Computed values

With r²SCAN, we obtain for FeCoPdNi in #47 (+3% biaxial strain in the (100) plane) a net spin moment of 1.47 μ_B/atom. Experiment gives unstrained Fe0.25Co0.25Ni0.25Pd0.25 (alloy, Fm-3m) a saturation moment per atom of 1.478 μB (magnetization isotherm at 50 K).
With r²SCAN, we obtain for α-Sn in Fd-3m (+0.5% biaxial strain in the (111) plane) a near-Fermi-level density of states (DOS, window half-width ≈ 0.2 eV) of 0.020 states/eV per atom.
With MACE-MPA-0 (machine-learned potential), we obtain for ZrNbO4 in #4 a min. optical phonon freq. at Γ (imag. as negative) of 103.3 1/cm.
With rVV10+SOC, we obtain for In2Al4N3Sb3 in P3m1 a near-Fermi-level density of states (DOS, window half-width ≈ 0.4 eV) of 0.293 states/eV per atom.
Calculations on aluminum nitride in #187 with HSE06@PBE yield a calculated E_g of 1.27 eV. In the lab, AlN (2H, P63mc) shows a band gap of 6.2 eV (direct).
With rev-vdW-DF2, we obtain for Sn5ZnO6 in #99 a ΔH_f of -1.39 eV/atom.
With GGA-PBE, we obtain for HfSiC2 in #115 a volume per atom of 13.1 Å³ per atom.
Calculations on tetragonal Ruddlesden-Popper Sr3Hf2O7 (at 6 GPa) with r²SCAN yield a lattice parameter a of 4.047 Å, a c of 20.62 Å, a mass density of 7.195 g/cm^3, an average nearest-neighbor distance of 2.157 Å, a distance from hafnium to the closest atom in its first coordination shell of 2.024 Å and a first-shell Hf bond distance (max.) of 2.054 Å.
With PW91, we obtain for Li2TaNbO6 in R-3 (+2% uniaxial strain along [1-100]) (remark: doubtful) an effective mass of electrons of 0.60 mₑ.
Calculations on Al2NP in P3m1 (+6.75% shear strain between [0001] and [1-100]) with PET-OMat-S (machine-learned potential) yield a min. optical phonon freq. at Γ (imag. as negative) of 152.8 1/cm.
Calculations on alpha-Si3N4 in P31c (+1% biaxial strain in the (0001) plane) with GFN1-xTB (tight binding) yield a volume per atom of 11.6 Å³ per atom. In experiments on unstrained Si3N4 (P31c), the volume is 10.49 Å³/atom (diffraction).
With PBE+U, we obtain for KMnAl10O17 in #160 a lattice parameter a of 5.685 Å and a c of 34.78 Å.
With LDA, we obtain for BaSrHf2O6 in #225 a ΔH_f of -3.78 eV/atom.
With r²SCAN, we obtain for geversite (platinum diantimonide) a near-Fermi-level density of states (DOS, window half-width ≈ 0.4 eV) of 0.138 states/eV per atom, a Hill shear modulus of 69.71 GPa, a VRH-averaged elastic modulus E of 174.8 GPa, a single-crystal elastic constant C11 of 244.1 GPa, a single-crystal elastic constant C12 of 55.77 GPa and a single-crystal elastic constant C44 of 56.90 GPa. When it is measured, the C11 is 260 GPa (pyrite, single crystal, 298 K, ultrasonic pulse-echo), the C12 is 68 GPa (pyrite, single crystal, 298 K, ultrasonic pulse-echo) and the C44 is 59 GPa (pyrite, single crystal, 298 K, ultrasonic pulse-echo).
With PET-OMat-S (machine-learned potential), we obtain for a sheet of CaH2O2 (+3% biaxial strain in its plane) a ΔE vs. the undeformed cell of 7.424 meV atom⁻¹ and a mean in-plane stress (σ_xx + σ_yy)/2 (negative in compression) of 1.665 N/m.
With LDA, we obtain for ScVSe2Te2 in #187 (+1% biaxial strain in the (0001) plane) a net spin moment of 0.13 μ_B/atom.
With r²SCAN, we obtain for In2AlSb3 in #20 (on the lattice of Ga2AlSb3) a Debye temperature from elastic constants of 223.1 K.
With GGA-PBE, we obtain for Hf2WMoN4 in #12 (+2.4% uniaxial strain along [010]) a near-Fermi-level density of states (DOS, window half-width ≈ 0.2 eV) of 0.271 states/eV per atom.
With GGA-PBEsol, we obtain for In3As2Sb in P3m1 a single-crystal elastic constant C44 of 20.82 GPa, a Poisson's ratio (Hill) of 0.299, a H_V (empirical estimate) of 3.518 GPa, a longitudinal wave speed c_L in a polycrystal of 3.800 km s⁻¹, a v_t (polycrystal) of 2.036 km s⁻¹ and a Debye temperature from elastic constants of 217.1 K.
Calculations on CaAl2ZrO6 in #155 (at 3 GPa) with WC yield a harmonic mean of the directional hole effective masses of 0.966 mₑ.
Calculations on Cd8SSe3Te4 in #12 with optB88-vdW yield a ΔH_f of -0.41 eV/atom.
With PBE+SOC, we obtain for Sn5C3 in #215 a near-Fermi-level density of states (DOS, window half-width ≈ 0.2 eV) of 0.228 states/eV per atom.
Calculations on Cd3STe2 in #8 (+2.4% biaxial strain in the (001) plane) with r2SCAN+rVV10 yield a harmonic mean of the directional hole effective masses of 0.226 mₑ.
With MACE-MPA-0 (machine-learned potential), we obtain for Ca2TiSnO6 in #123 (remark: without LO-TO splitting) a highest Γ-point phonon frequency of 792 1/cm.
Calculations on InSbO2S2 in #65 with PET-MAD-S 1.6 (machine-learned potential) yield a Hill shear modulus of 40.49 GPa, a VRH-averaged elastic modulus E of 105.4 GPa, a Poisson's ratio (Hill) of 0.301, a longitudinal wave speed c_L in a polycrystal of 5.188 km s⁻¹, a v_t (polycrystal) of 2.765 km s⁻¹ and a Debye temperature from elastic constants of 355.0 K.
Calculations on wurtzite GaN in P63mc with MS2 yield a volume per atom of 11.8 Å³ per atom. Experimentally, it has a volume of 11.52 Å³/atom (diffraction).
With GGA-PBEsol, we obtain for a 2D sheet of molybdenum(VI) oxide (+3% biaxial strain in its plane) an ionization potential (IP) of 8.66 eV.
With GGA-PBEsol, we obtain for SnGeO4 in P21/c (+0.8% biaxial strain in the (001) plane) a first-shell Ge bond distance (max.) of 1.991 Å and a lattice strain Δd/d_0 of the (001) planes of -0.595 %.
With GGA-PBE, we obtain for a 2D sheet of SnSSe an electron affinity χ of 5.33 eV.
Calculations on Ti4IrAg3 in #123 with MACE-MPA-0 (machine-learned potential) yield a volume per atom of 16.9 Å³ per atom.
With PW91, we obtain for InCu in #221 a volume per atom of 17.8 Å³ per atom.
With GGA-PBE, we obtain for super-Cmcm indium(III) antimonide (remark: doubtful: it includes the strain energy of another functional's geometry) a ΔH_f of 0.01 eV/atom. Experimentally, InSb (F-43m) has a formation enthalpy of -7.44 kcal/mol (298 K).